Within r2SCAN, Ag [R-3m] is found to have a near-Fermi-level density of states (DOS, window half-width ≈ 0.2 eV) of 0.267 states/eV per atom and a mean Fermi velocity ⟨v_F⟩ of 14.04 10⁵ m/s.
N_O (6-fold site) in BaZrO3 [P6_3/mmc, #194] (1 in 18) was studied in r2SCAN, where its total spin magnetic moment of the cell equals 1 μB and its max. atomic spin moment m_s equals 0.655 μB.
CdZnW2O8 [P2] was studied in LDA, where its volume per atom equals 11.3 Å³ per atom.
Be2SeS [P-4m2, #115] was studied in BLYP, where its frequency of the highest optical mode at Γ in the computed cell equals 615.7 1/cm and its E_mix (ref. BeSe and BeS, both F-43m) equals 17.66 meV atom⁻¹.
Within PBEsol, Te_S in V5S4 [I4/m, #87] (1 in 12) is found to have an energy of substitution of 2.24 eV.
Within PBEsol, Vac_O⁰ (site 3 of 3) in Li3CrO4 [Pmn2_1, #31] (32-atom cell) is found to have a largest displacement magnitude among host-lattice atoms of 0.617 angstrom.
Within PBE, a (0001)-oriented surface of dhcp La [P6_3/mmc, #194] (9.1 Å film) is found to have an average nearest-neighbour interatomic distance of 3.649 angstrom, a film thickness (nucleus to nucleus) of 5.857 angstrom and a closest atom–atom distance of 3.649 angstrom.
Within MACE-MPA-0 (machine-learned potential), a (100)-oriented surface of LaRhGe3 [I4mm, #107] (4.4 Å film) is found to have an E_surf of 0.89 J/m2.
Within SevenNet-0 (machine-learned potential), O_i⁰ in KLiTa2O6 [R3, #146] (30-atom cell, from the pure elements) is found to have a defect formation enthalpy ΔH_f of 1.06 eV.
Within HSE06@PBE, the (11-20) surface of α-GeTe [R3m] (8.4 Å film) is found to have a valence band maximum below the vacuum level of 5.01 eV.
A (001)-cut slab of Pb (about 7 Å thick, with Sb for the outermost Pb) was studied in PBE, where its calculated electronic band gap equals 0.00 eV.
Within SevenNet-0 (machine-learned potential), Co3Pd2 [C2/m] is found to have a G_H of 38.86 GPa, a Hill Young's modulus E_H of 108.3 GPa, a Poisson's ratio (Voigt–Reuss–Hill average) of 0.393, an isotropic aggregate V_P of 4.715 km s⁻¹, a polycrystalline transverse sound velocity of 1.976 km s⁻¹ and an elastic Debye temperature θ_D of 283.0 K.
Within PBE+U, a (100)-oriented surface of CdZn2S3 [I-4m2, #119] (5.9 Å film) is found to have an electron affinity (EA) of 3.87 eV.
Within r2SCAN, a (100)-oriented surface of D022 VNi3 (7.1 Å film) is found to have a calculated electronic band gap of 0.00 eV.
NiClBr [R3m, #160] was studied in LDA, where its E_form equals -0.70 eV atom⁻¹.
LaMnSi2 [Cmcm, #63] was studied in PBE, where its near-Fermi-level density of states (DOS, window half-width ≈ 0.2 eV) equals 0.398 states/eV per atom, its spin polarisation in the vicinity of the Fermi level equals -18.73 % and its max. atomic spin moment m_s equals 1.961 μB. Experiment gives it an ordered moment of 2.07 μB (for Mn, 2 K, neutron powder diffraction).